Calculated properties

When Tl2Na2P2S6 (No. 12) is calculated with HSE06, the theoretical smallest direct gap is 2.92 eV.
We ran r²SCAN on Cu2AcSrSb2 (No. 164) and found that its atomic volume is 26.5 Å³ per atom.
We ran DD-r²SCANH with spin-orbit coupling on TiNaCsO3 (No. 63) and found that its theoretical Eg is 6.61 eV.
We ran HSE06 on AlInSiO4 (No. 173) and found that its theoretical Eg is 4.36 eV.
When VInO4-V is calculated with HSE06, the theoretical smallest direct gap is 3.04 eV.
We ran r²SCAN on IrTh3 (No. 121) and found that its spin polarization of the current (negative for minority spin) is 0.0 %, its ωp,min over all directions is 2.07 eV, its ħω_p (largest principal component) is 3.02 eV, its ρ × λ is 20.1 10⁻¹⁶ Ω m², its ρ × λ (best axis) is 13.6 10⁻¹⁶ Ω m² and its resistivity scaling figure of merit ρ0 × λ (worst axis) is 26.3 10⁻¹⁶ Ω m².
We ran r²SCAN on AlZn2Ti2Li (No. 123) and found that its formation energy is -0.28 eV atom⁻¹.
We ran HSE06 on Si3B4O12 (No. 220) and found that its theoretical smallest direct gap is 8.18 eV.
When W4LuNa5O16 (No. 12) is calculated with LDA (remark: without LO-TO splitting), the maximum zone-center phonon frequency (no LO-TO splitting) is 988 cm⁻¹. In the lab, W4LuNa5O16 (I41/a) shows a highest zone-centre phonon of 935 cm⁻¹ (powder, ATR-FTIR).
We ran a calculation of effective masses (r²SCAN on HSE06's structure, without spin-orbit coupling) on BeCaPH (No. 129) and found that its ⟨mh*⟩ (r²SCAN) is 0.61 m₀, its electron effective mass for density of states calculations is 0.46 m₀, its smallest principal value of the conduction-band effective mass tensor is 0.34 m₀, its electron effective mass in the heaviest direction is 0.91 m₀, its energy separation to the next conduction band at the CBM is 0.70 eV and its m*_DOS,h is 4.40 m₀.
We ran r²SCAN+rVV10 on AgSrP (No. 187) and found that its atomic volume is 23.2 Å³ per atom. As measured, AgSrP (P63/mmc) has a volume of 23.09 Å³/atom (diffraction).
We ran rev-vdW-DF2 on 3R-ZrCl2 and found that its theoretical density is 4.21 g cm⁻³ and its energy relative to the most stable decomposition products is -110 meV atom⁻¹.